| Crystal | Space group | System | Functional | Remark | Result | observed |
|---|---|---|---|---|---|---|
| antifluorite Li2Se | - | (001) biaxial strain, ε = +1.5% | PBEsol | - | Voigt-Reuss-Hill Poisson ratio ν_VRH 0.183; v_L (polycrystal) 4.830 km s⁻¹; transverse acoustic velocity v_T in polycrystalline form 3.010 km s⁻¹; elastic Debye temperature θ_D 377.4 K | - |
| zinc-blende InP | F-43m | -2.25% uniaxial strain along [001], other dimensions held | GLLB-SC | - | calculated energy gap 1.53 eV | unstrained InP (cubic (-43m), F-43m): band gap 1.35 eV |
| ordered InP0.5As0.5 | P3m1, trigonal | - | PBE | - | calculated energy gap 0.00 eV | - |
| cubic Li2S | - | (110) biaxial strain, ε = -1.5% | GW (G0W0@PBE) | - | calculated energy gap 4.91 eV | - |
| zinc blende CdS | F-43m, cubic | (001) biaxial strain, ε = -1.2% | WC | - | hole effective mass m_h* harmonically averaged over directions 0.265 m_e; ΔE vs. the undeformed cell 1.104 meV per atom; mean in-plane stress (negative in compression) -0.591 GPa | unstrained CdS (wurtzite, zincblende): hole mass 0.8 m_e (300 K) |
| α-Ta2C | - | 6 GPa | r2SCAN | doubtful | Drude plasma frequency for light polarized along c 4.150 eV | - |
| Ti2CN | P4/mmm, tetragonal | - | LDA | - | elastic Debye temperature θ_D 1003 K | - |
| alpha-Ti | P6_3/mmc, hexagonal | 12 GPa | PBEsol | - | out-of-plane (c-axis) ρλ product 8.815 10⁻¹⁶ Ω m² | - |
| rock-salt CsF | Fm-3m | - | PBEsol | - | volume per atom 26.3 Å^3/atom | volume 27.11 Å³/atom (diffraction) |
| ordered Sc0.5Al0.5N | P4/mmm, tetragonal | +3.6% [110] uniaxial strain | PBEsol | - | mean transverse strain ε_trans -0.782 % | - |
| B2 AuZn | - | (001) biaxial strain, ε = -0.8% | PBEsol | - | DOS near E_F (about ±0.2 eV) 0.232 states/eV per atom; average band velocity magnitude at E_F 14.78 10⁵ m/s; ħω_p (directional average) 9.464 eV; ω_p (basal plane) 9.451 eV; Drude plasma frequency for light polarized along c 9.492 eV; (ρλ)_avg over directions 8.202 10⁻¹⁶ Ω m² | - |
| W3Ni | Pm-3m | - | PBEsol | - | formation energy per atom 0.18 eV/atom | - |
| wurtzite AlN | P63mc | -2.25% uniaxial strain along [11-20] | PBEsol on HSE06 bands + spin-orbit coupling | - | orientation-averaged electron mobility at room temperature 807.8 cm² V⁻¹ s⁻¹; electron mobility parallel to the applied stress at room temperature 890.6 cm² V⁻¹ s⁻¹; mean electron mobility transverse to the applied stress at room temperature 766.3 cm² V⁻¹ s⁻¹ | unstrained AlN (P63mc): electron mobility 426 cm²/(V s) |
| Ga3P2As | I-4m2, tetragonal | - | HSE06@PBE | - | calculated minimum direct band gap 2.173 eV | - |
| ZnSe | - | (001) biaxial strain, ε = +0.75% | Stillinger-Weber (force field) | - | volume per atom 22.9 Å^3/atom | unstrained ZnSe (F-43m): volume 22.76 Å³/atom (diffraction) |
| LaB6 | Pm-3m | -1.6% biaxial strain in the (001) plane | PBEsol | - | resistivity ρ at 300 K 6.0 uOhm cm | unstrained LaB6 (CaB6 type, Pm-3m): resistivity 15 μΩ cm |
| Ga2S3 | R-3c | on the lattice of In2S3 | rSCAN | - | calculated energy gap 0.00 eV | unstrained Ga2S3 (Cc): band gap 3.2 eV |
| Ga2PN | P-4m2 | - | PET-OMAD-S (machine-learned potential) | - | volume per atom 15.4 Å^3/atom | - |
| Hf2TiC3 | P-3m1, trigonal | - | r2SCAN | - | min. optical phonon freq. at Γ (imag. as negative) 120.4 cm⁻¹; phonon-limited in-plane resistivity ρ_ab at room temperature 14.62 uOhm cm; c-axis resistivity due to electron-phonon scattering at room temperature 13.50 uOhm cm; electron-phonon mass enhancement parameter λ 0.211; electronic mean free path at room temperature 20.82 nm | - |
| ordered CaSe0.75S0.25 | Pm-3m, cubic | - | PET-OMAD-S (machine-learned potential) | - | transverse acoustic velocity v_T in polycrystalline form 3.075 km s⁻¹; elastic Debye temperature θ_D 349.0 K | - |
| O3-NaRhO2 | R-3m, rhombohedral | (0001) biaxial strain, ε = +1% | PBEsol | - | bulk modulus B 123 GPa | - |
| CsAu | Pm-3m, cubic | - | PBEsol | - | bulk modulus B 15 GPa | - |
| Ta3TiC4 | P4/mmm, tetragonal | - | PBEsol | - | elastic stiffness constant C33 697.5 GPa; elastic stiffness constant C44 183.1 GPa; Voigt-Reuss-Hill Poisson ratio ν_VRH 0.219; v_L (polycrystal) 7.117 km s⁻¹; transverse acoustic velocity v_T in polycrystalline form 4.268 km s⁻¹; elastic Debye temperature θ_D 637.2 K | - |
| AuCu3-type ScIn3 | - | - | PBEsol | - | calculated density 7.319 g cm⁻³; average nearest-neighbour interatomic distance 3.149 angstrom; unit-cell edge length a 4.454 angstrom; average of the 12 shortest interatomic distances from the Sc site 3.149 angstrom | a = 4.477 Å (Cu3Au type) |
| AlB2N3 | I-4m2, tetragonal | (100) biaxial strain, ε = +0.5% | PET-OMat-S (machine-learned potential) | - | direction-averaged lattice contribution to the thermal conductivity at room temperature 149.7 W m⁻¹ K⁻¹; lattice thermal conductivity perpendicular to the c axis at room temperature 174.0 W m⁻¹ K⁻¹; lattice thermal conductivity (κ_xx + κ_yy + κ_zz)/3 at room temperature with one isotope per element 160.2 W m⁻¹ K⁻¹ | - |
| cubic Mg2Si | - | (001) biaxial strain, ε = -1.5% | r2SCAN | - | volume per atom 20.6 Å^3/atom | unstrained Mg2Si (Fm-3m): volume 21.22 Å³/atom (diffraction) |
| cubic Laves phase LaAl2 | Fd-3m, cubic | - | PBEsol | - | resistivity ρ at 300 K 51.1 uOhm cm | - |
| AlB2-type TiB2 | - | 3 GPa | PBEsol | - | unit-cell edge length a 3.008 angstrom; unit-cell edge length c 3.170 angstrom; calculated density 4.646 g cm⁻³; average nearest-neighbour interatomic distance 1.941 angstrom; minimum first-shell distance around Ti 2.351 angstrom; maximum first-shell bond length around titanium 2.351 angstrom | TiB2 (AlB2 type, P6/mmm) at ambient pressure: density 4.52 g/cm³ (X-ray density); TiB2 (hexagonal, P6/mmm) at ambient pressure: a = 3.028 Å |
| cubic antiperovskite MgCNi3 | - | (001) biaxial strain, ε = +2% | PW91 | - | DOS near E_F (about ±0.2 eV) 0.861 states/eV per atom | - |
| WCu2Pt | P4/mmm, tetragonal | - | PBEsol | - | average nearest-neighbour interatomic distance 2.657 angstrom; unit-cell edge length a 3.758 angstrom; unit-cell edge length c 3.837 angstrom; average of the 12 shortest interatomic distances from the Cu site 2.676 angstrom | - |
| KCuP | P6_3/mmc, hexagonal | - | PET-OMAD-S (machine-learned potential) | - | bulk modulus B 45 GPa | - |
| InGaN2 | P3m1 | +2.4% biaxial strain in the (0001) plane | MACE-MPA-0 (machine-learned potential) | - | ΔE vs. the undeformed cell 11.29 meV per atom; mean in-plane stress (negative in compression) 5.316 GPa | - |